Computed values

CsCdInTe3 [C2/c, #15] | DFT (LDA) (remark: it relaxed far from the starting structure) | E_f -0.60 eV atom⁻¹
TlInP2Se6 [P-1] | RPBE (remark: it relaxed far from the starting structure) | E_f -0.28 eV atom⁻¹
lacunar spinel GaV4Se8 [F-43m, #216] | MS2 | E_f -0.83 eV atom⁻¹
C15 GdPt2 | vdW-DF2 | E_f -1.11 eV atom⁻¹; vs observed: formation enthalpy -299.9 kJ/mol, or -1.036 eV/atom (powder, direct synthesis calorimetry)
RbSn2Br5 [I4/mcm, #140] | rVV10 | E_f -1.09 eV atom⁻¹
HgCdSBr [Cmmm, #65] | revTPSS | E_f -0.24 eV atom⁻¹
Ca10Ge16B6O51 [Pba2, #32] | optB88-vdW | E_f -2.43 eV atom⁻¹
Hg3AsS4Cl [P63mc] | B3LYP (remark: it relaxed far from the starting structure) | E_f -0.22 eV atom⁻¹
wurtzite CdS [P63mc] | optB88-vdW | E_f -0.68 eV atom⁻¹; vs observed: formation enthalpy -162 kJ/mol, or -0.84 eV/atom (α (hexagonal), 298 K)
Sc2Al [P63/mmc, #194] | vdW-DF3-opt2 | E_f -0.36 eV atom⁻¹
Fe2Ge3 [P-4c2, #116] | rev-vdW-DF2 | E_f -0.14 eV atom⁻¹
Na2MoO4 [Fd-3m] | vdW-DF3-opt2 | E_f -2.21 eV atom⁻¹; vs observed: formation enthalpy -364 kcal/mol (298 K)
Cs2Ba3(P2O7)2 [P212121] | HSE06+D3 | E_f -2.82 eV atom⁻¹
MoSi2-type Hf2Cu | r2SCAN+rVV10 | E_f -0.15 eV atom⁻¹
NiAs-type PtSn [P63/mmc], on the r2SCAN structure | RPA (remark: from white Sn) | E_f -0.66 eV atom⁻¹; vs observed: formation enthalpy -117.2 kJ/mol (298 K, direct calorimetry)
GdCd4O(BO3)3 [Cm, #8] | revPBE+D3 | E_f -1.96 eV atom⁻¹
caesium silver indium chloride double perovskite | r2SCANh | E_f -1.70 eV atom⁻¹
aluminium triiodide [P21/c, #14] | DFT-r2SCAN | E_f -0.77 eV atom⁻¹; vs observed: formation enthalpy -313.8 kJ/mol (298 K)
In2BP3O12 [P63/m, #176] | vdW-DF2 | E_f -2.16 eV atom⁻¹
ZnCr2Se4 [Fd-3m, #227] | BLYP | E_f -0.62 eV atom⁻¹
Sr3Ga3TaSi2O14 [P321] | r2SCAN+rVV10 | E_f -2.97 eV atom⁻¹
Na2Zn3(SeO3)4 [C2/c] | BEEF-vdW | E_f -1.20 eV atom⁻¹
K3NaSn3Se8 [P4/nbm, #125] | HSE06+D3 | E_f -0.91 eV atom⁻¹
hexagonal germanium(IV) oxide | PET-OMATPES (a learned potential that was trained on r2SCAN), at its own relaxed structure and not DFT's | E_f -1.73 eV atom⁻¹; vs observed: formation enthalpy -550 kJ/mol (298 K, thermochemical tables)
Tl2TeBr6 [P4/mnc, #128] | LAK | E_f -0.74 eV atom⁻¹
BaAg2SnS4 [I222, #23] | DFT-HSE06 | E_f -0.90 eV atom⁻¹
KBiSe2 [R-3m, #166] | DFT-HSE06 | E_f -0.84 eV atom⁻¹
KBaB5O9 [P21/c, #14] | B3LYP | E_f -2.79 eV atom⁻¹
Pd3Pb [Pm-3m, #221] | RPBE | E_f -0.28 eV atom⁻¹; vs observed: formation enthalpy -118 kJ/mol (give or take 0.032, by direct synthesis calorimetry)
CsSbS2 [P21/c] | r2SCAN+rVV10 | E_f -0.89 eV atom⁻¹
BiCdO2Cl [P21/m, #11] | rev-vdW-DF2 | E_f -1.32 eV atom⁻¹
BaLa2In2Se7 [Pbam] | HSE06+D3 | E_f -1.72 eV atom⁻¹